DFT results

[WC] γ-Sn3N4: calculated minimum direct band gap = 0.471 eV; vs experiment: band gap = 1.55 eV (γ, spinel)
[hybrid DFT (HSE06)] tetragonal ordered Ga0.5Al0.5N (space group No. 115): calculated minimum direct band gap = 4.106 eV
[DFT (LDA)] trigonal As1 Ga1 Si1 Te1 (space group No. 156) (remark: doubtful: the gap is so narrow that the bands may be crossed or inverted): calculated minimum direct band gap = 0.123 eV
[AM05] B2PAs (space group I-42d), +0.8% biaxial strain in the (100) plane: calculated minimum direct band gap = 1.330 eV
[hybrid DFT (HSE06)] trigonal Cu1 Lu1 Mg1 P2 (space group No. 156): calculated minimum direct band gap = 2.050 eV, hole eff. mass (directional harmonic avg.) = 0.236 m₀
[DFT (PBEsol)] rhombohedral Ba1 F6 Sn1 (space group No. 166), -1% [11-20] uniaxial strain: calculated minimum direct band gap = 5.038 eV
[PBE0] rhombohedral Bi1 Lu1 O3 (space group No. 148), at a pressure of 8 GPa: calculated minimum direct band gap = 4.307 eV
[hybrid DFT (HSE06)] BaZnTe2O7 (space group Ama2): calculated minimum direct band gap = 3.744 eV
[DD-RSH-CAM] wurtzite ZnTe (space group P63mc), +3.38% shear strain between [0001] and [1-100]: calculated minimum direct band gap = 2.434 eV; vs experiment: ZnTe (P63mc): band gap = 2.3 eV (nanostructure, micro-photoluminescence of single nanowires at room temperature)
[DFT (LDA)] Cs2SiP2 (space group Ibam): calculated minimum direct band gap = 1.510 eV
[DSH] monoclinic Ca2 Cl2 Hg1 O2 (space group No. 12): calculated minimum direct band gap = 6.766 eV
[GW (G0W0@PBE)] tetragonal C2 Ca1 (space group No. 136): calculated minimum direct band gap = 4.535 eV